Crystal; Space group; Case; Functional; Remark; Result; experimental value
B2 Ni5 O10 Sn1; Pnma; -; r²SCAN+U; -; calculated band-gap energy 3.28 eV; -
Fe3Co; P4/mmm; (221) surface; RPBE; -; workfunction 4.09 eV; -
Al8 Fe4 Zr1; I4/mmm; -; r2SCAN; -; net spin moment 0.49 μ_B/atom; -
Al3 Ga1 N4; Cm; (31-3)-oriented surface; r2SCAN; -; surface energy γ 2.37 J/m²; -
F4 Ni1 Rb2; I4/mmm; -; r2SCAN; -; average volume per atom 16.4 Å3/atom; -
alpha-Mg₃As₂; -; NM calculation; r2SCAN; -; "calculated density 3.13 g/cm3; crystal binding energy relative to isolated atoms 2.97 eV per atom"; Mg3As2 (Mn2O3 type, Ia-3): density = 3.148 g/cm³
Be1 Hg1 Te2; I-42d; (110)-oriented surface, against: CdTe; HSE06, as a correction to r²SCAN+rVV10; -; "HSE06 ionisation potential (IP) 5.41 eV; electron affinity (EA) from the HSE06 hybrid functional 3.52 eV"; -
Nb1 Si1; Cmcm; (112)-oriented surface; r²SCAN+rVV10; -; workfunction 4.20 eV; -
C1 Sc5; R-3m; -; r²SCAN+rVV10; -; compression modulus 69 GPa; -
Ni2 Y1; Fd-3m; (311)-oriented surface, NM calculation; r2SCAN; -; surface energy γ 1.62 J/m²; -
O10 Sn1 Ti4; P-42₁m; -; r2SCAN; -; net spin moment 0.00 μ_B/atom; -
Ti4VSi3; I4/mcm; -; r2SCAN; -; compression modulus 162 GPa; -
Fe1 N2 Sr2; P-1; (10-2)-oriented surface; r2SCAN; may be polar; surface energy γ 0.89 J/m²; -
Ga2 Na1 P1 Se2; I-4m2; (001)-oriented surface; r²SCAN+rVV10; -; surface energy γ 0.29 J/m²; -
diopside (CaMgSi2O6); C2/c; -; a hybrid's calculation of manganese's light (HSE06 ΔSCF on r²SCAN+U's structure, scaled to measurement); -; E_em(Mn²⁺) 1.823 eV; -
B3 BeS; -; indium atom occupying a beryllium lattice site (InBe); r²SCAN, against HSE06's band edges; -; "defect donor level below the conduction band edge 0.58 eV; deepest defect transition level, from the nearer of the VBM and CBM 0.58 eV"; -
Al1 As1 O4; I-4; -; r2SCAN; -; "self-trapped hole (STH) level above E_v 2.58 eV; E_ST (hole) 1.028 eV"; -
Cl16 K8 Pb3 Sr1; C2/m; -; r²SCAN+rVV10; -; average volume per atom 30.6 Å3/atom; -
Ga2BiP; I-42d; -; HSE06; -; "calculated min. direct gap 0.44 eV; calculated band-gap energy (incl. SOC) 0.15 eV"; -
Ti2ON2; P1; -; r2SCAN; -; high-frequency dielectric constant ε_∞ (r2SCAN) 9.98; -
Co8 Fe4 Ga3 Si1; Pm-3m; -; r2SCAN; -; "area-averaged γ of the equilibrium crystal shape (ECS) 2.397 J/m²; Wulff shape flatness 1; elongation of the equilibrium crystal shape 1; particle sphericity from the Wulff construction 0.95; formation energy at a particle size of 5 nm -0.095 eV per atom"; -
Dy1 K1 O3 Zn1; Cmcm; -; HSE06; -; "calculated density 5.29 g/cm3; E_hull (compound itself excluded from the hull) 104 meV/atom"; -
Sb2Se2S; R-3m; -; HSE06; -; calculated band-gap energy 0.13 eV; Sb2Se2S (alloy, Pnma): band gap = 1.25 eV (nanostructure, optical absorption)
Pd2 Pt8 Zn1; C2/m; phosphorus interstitial (Pᵢ); r2SCAN; -; "interstitial phosphorus binding energy 0.09 eV; relaxation volume Ω_rel of an interstitial phosphorus atom 18.6 Å^3; change in total magnetization of the cell upon insertion of one P atom 0.00 μB"; -
Fe1 Te2 V1; P-3m1; (20-21)-oriented surface; r2SCAN; perhaps lowered by a distortion; surface energy γ 0.48 J/m²; -
Mg1 N1 Zr3; Pmn2₁; -; r2SCAN; -; compression modulus 104 GPa; -
SrAlSi5O2N7; P1; -; r2SCAN; -; compression modulus 152 GPa; -
Nd1 Ni2 Si2; I4/mmm; -; r2SCAN; -; "calculated density 6.76 g/cm3; E_hull (compound itself excluded from the hull) -50 meV/atom; electronic DOS g(E_F) 0.61 per eV per atom"; -
GeSeS; P21/c; -; HSE06+D3; -; formation energy per atom -0.33 eV per atom; -
Mg6TiO8; Fm-3m; neutral O vacancy, O-rich; r2SCAN; -; defect formation enthalpy ΔH_f 6.99 eV; -
ilmenite-type ZnGeO₃; -; -; PBE0; -; formation energy per atom -1.65 eV per atom; -
2H-WS₂; -; -; r²SCAN+rVV10; -; compression modulus 61 GPa; bulk modulus = 61 GPa